Simulation summary

crystal; space group; system; method; remark; result; experimental value
Co5NiB2; C2; -; DFT-PBEsol; doubtful: the cell's symmetry or starting geometry may have kept it from a lower structure; energy of mixing from Ni3B and Co3B in the I-42m structure 11.89 meV/atom; -
Ba2TiRuO6; I4/mmm; -; DFT-r2SCAN; -; "density of states within about 0.4 eV of the Fermi level 0.225 states/eV per atom; spin polarisation near the Fermi level -98.11 %; largest spin moment on one atom 1.249 μB"; -
Au3Rb2CsAs2; C2/m; -; DFT-PBEsol; -; median energy of the optical transitions 3.102 eV; -
BiAsSe3; -; neutral Se vacancy (next to 3 Bi) in a sheet, 45-atom cell; DFT (LDA); doubtful; electron affinity 5.10 eV; -
Pb14PtPd5; I4mm; -; DFT-r2SCAN; -; "density 11.87 g/cm³; mean distance to the nearest neighbour 2.924 Å; lattice constant a 10.01 Å; lattice constant c 10.13 Å; mean distance from Pt to its 9 nearest neighbours 2.992 Å; mean distance from Pd to its 9 nearest neighbours 2.979 Å"; -
SnCs2Br4I2 (100) surface; I4/mmm; 4.0 Å film; HISS; -; calculated band gap 2.98 eV; SnCs2Br4I2 (alloy, Fm-3m): band gap 1.63 eV (film, from diffuse reflectance spectra)
Fe3N2; Pnma; (100) surface, 5.7 Å film; HISS; -; calculated band gap 0.00 eV; -
Ga2Ti3Hf (010) surface; Pmc21; 8.3 Å film; DFT-HSE06; doubtful: it includes the strain energy of another functional's geometry; surface energy 2.28 J/m²; -
NbTa4CN4; P3m1; point defect Sb_Nb, 1 in 4; optB88-vdW; doubtful: it includes the strain energy of another functional's geometry; substitution energy 5.75 eV; -
ScPdAg; Cmcm; (001) surface, 10.7 Å film; r2SCAN+SOC; -; calculated band gap 0.00 eV; -
ZnIrLa (100) surface; Pnma; 10.6 Å film; DFT-r2SCAN; -; density of states within about 0.2 eV of the Fermi level 0.526 states/eV per atom; -
CuZnGa2In2O8; Pm; -; DFT-r2SCAN; -; "density 6.359 g/cm³; mean distance to the nearest neighbour 1.973 Å; lattice constant a 5.818 Å; lattice constant b 3.363 Å; lattice constant c 8.570 Å; β of the conventional cell 102.9 °"; -